At the r²SCAN level, CaCO3 (Ama2) shows a computed direct band gap of 5.595 eV.
At the HSE level, LaBiGa2O6 (I-42m) shows a computed band gap Eg of 3.59 eV.
At the PBE+U level, lithium niobium vanadium oxide (Li₄Nb₃V₅O₁₆) (Cm) shows a formation enthalpy of -2.64 eV atom⁻¹.
According to GGA-PBE, PbSiGe2 (P3m1) has a V/N of 27.3 Å³ per atom.
According to GGA-PBEsol, As₄Si₃ (P31c) (biaxially strained by -1.2% in the (0001) plane) has a lowest q = 0 optical phonon frequency ν_opt (minus sign if imaginary) of 49.08 cm⁻¹.
According to GGA-PBEsol, lithium indium hafnium oxide (LiInHf₂O₆) (Pmm2) (remark: doubtful) has a hole conductivity effective mass (directional harmonic mean) of 3.617 m₀.
At the rev-vdW-DF2 level, S₂Se₂TiZr (P3m1) shows a V/N of 22.3 Å³ per atom.
At the PET-OMat-S (machine-learned potential) level, copper bismuth fluoride (CuBiF₄) (R3̄m) (at 10 GPa) shows a V/N of 13.0 Å³ per atom.
According to GGA-PBEsol, hafnium zirconium titanium silicide (HfZrTi₂Si₈) (Amm2) has a θD from the mean sound velocity of 594.2 K.
According to HSE, bismuth manganese scandium oxide (BiMn₂ScO₆) (R3) (biaxially strained by -2.4% in the (0001) plane) has a computed band gap Eg of 0.88 eV.
At the MACE-MPA-0 (machine-learned potential) level, Ge₂O₆TiZr (I4mm) shows a V/N of 14.2 Å³ per atom.
According to WC, Pt2Si (Pnma) has an average DOS within approximately ±0.4 eV of the Fermi level of 0.150 states/eV per atom.
At the DFT-LDA level, Ge₂SSe (Pm) shows a formation enthalpy of -0.28 eV atom⁻¹.
According to MACE-MPA-0 (machine-learned potential), Br₃Cl₃OsRb₂ (Fmm2) has a V/N of 32.3 Å³ per atom.
At the HSE level, molybdenum tungsten oxide (MoWO₆) (P4mm) shows a computed band gap Eg of 1.20 eV.
According to GGA-PBEsol, lithium chromium oxide (Li₈CrO₆) (R3̄) (remark: doubtful) has an average DOS within approximately ±0.4 eV of the Fermi level of 0.237 states/eV per atom and an electron spin polarization in an energy window around EF of 100 %.
At the DFT-LDA level, calcium tin iodide (Ca₃SnI₈) (P3m1) (biaxially strained by -0.5% in the (0001) plane) (remark: doubtful) shows a hole conductivity effective mass (directional harmonic mean) of 1.838 m₀.
According to HSE06@PBE, Cl₂SeSr₂ (Ibam) (at the lattice parameters of Sr₂SCl₂) has a computed band gap Eg of 3.47 eV.
At the DFT-LDA level, bismuth gold copper sulfide (Bi₂AuCuS₄) (Pm) (biaxially strained by -1.5% in the (001) plane) (remark: doubtful: the gap is so narrow that the bands may be crossed or inverted) shows a computed direct band gap of 0.177 eV.
According to PET-MAD-S 1.6 (machine-learned potential), hafnium molybdenum silicide (HfMoSi) (Pnma) (applied [010]–[001] shear of +6.75%) has a ΔE vs. the undeformed cell of 29.65 meV atom⁻¹ and a stress in shear of 8.568 GPa.
At the GGA-PBEsol level, lanthanum scandium oxide (LaScO₃) (P3m1) (at 4 GPa) shows an electron band mass of 1.02 m₀.
At the r²SCAN level, the Ti-Co-Al compound TiCo₄Al (F4̄3m) shows a computed band gap Eg of 0.00 eV.
Experiment gives VO (Fm-3m) a volume of 8.57 Å³/atom (diffraction). At the r²SCAN level, vanadium oxide (VO) (Pm3̄m) shows a V/N of 9.8 Å³ per atom.
At the GFN1-xTB (tight binding) level, NbRu3O8 (Cmmm) shows a Hill-averaged shear modulus GH of 62.69 GPa and a polycrystalline Young's modulus (Hill) of 165.0 GPa.